DFT results

Formula; Space group; System; Functional; Cell volume per atom [Å³/atom]; lab value
SnNiNd; Pnma, orthorhombic; -; DFT-r2SCAN; 22; volume = 21.29 Å³/atom (diffraction)
In8As7P; F-43m; -; r2SCAN+rVV10; 28; -
In2CdSiAs4; I-4, tetragonal; -; DFT-r2SCAN; 26; -
Bi2PdNiSr; P2_1/m, monoclinic; -; DFT-r2SCAN; 24; -
Ti4MoC5; P63/mmc; -; DFT-r2SCAN; 10; -
Ba2BN2Br; R-3m, rhombohedral; -; DFT-r2SCAN; 26; -
Ti2PbSrO6; Amm2, orthorhombic; -; DFT-r2SCAN; 12; -
ZrNb2O6; P42/mnm; no spin; DFT-r2SCAN; 12; -
Fe6SiB2; Immm, orthorhombic; -; DFT-r2SCAN; 10; -
GeV4S8; F-43m, cubic; -; HSEsol; 18; -
ZrUC2; R-3m, rhombohedral; -; DFT-r2SCAN; 14; -
perovskite PuCrO3; -; -; r2SCAN+U; 11; -
Zr2MoO6; C2/m; -; DFT-r2SCAN; 11; -
Pb2Pd2Sr; C2/m, monoclinic; -; DFT-r2SCAN; 26; -
Pd13Ga2; P-1; -; DFT-r2SCAN; 15; -
MoTiZr; Imma, orthorhombic; -; DFT-r2SCAN; 18; -
Li4BeF6; P-1; -; DFT-r2SCAN; 9; -
MgSnN2; Pna21; -; DFT-r2SCAN; 14; -
Ti2HfN4; Cmcm, orthorhombic; -; r2SCAN+rVV10; 10; -
Ba3Nb2O18P4; P-1, triclinic; -; r2SCAN+rVV10; 15; -
tetragonal Mo2N; -; -; DFT-r2SCAN; 12; volume = 11.76 Å³/atom (diffraction)
CuLiTe; P4/nmm, tetragonal; -; DFT-r2SCAN; 21; -
Rh2Sm3Ge3; Cmcm, orthorhombic; -; DFT-r2SCAN; 21; -
LiFeO2; Pna21; -; r2SCAN+U; 11; -
ZrY5N6; C2/m, monoclinic; -; DFT-r2SCAN; 14; -
Ca3SiBr2; Immm; -; r2SCAN+rVV10; 28; -
Zn16Cu7Zr6; Fm-3m, cubic; -; DFT-r2SCAN; 15; -
cubic SnBaO3; -; -; DFT-r2SCAN; 14; volume = 13.87 Å³/atom (diffraction)
Mn2O5P; C2/c, monoclinic; -; r2SCAN+U; 12; -
Ta2ZrC2; C2/c, monoclinic; -; DFT-r2SCAN; 14; -
InIrO4; P21/c; -; DFT-r2SCAN; 12; -
IrTi; P4/mmm, tetragonal; -; DFT-r2SCAN; 15; volume = 14.74 Å³/atom (diffraction)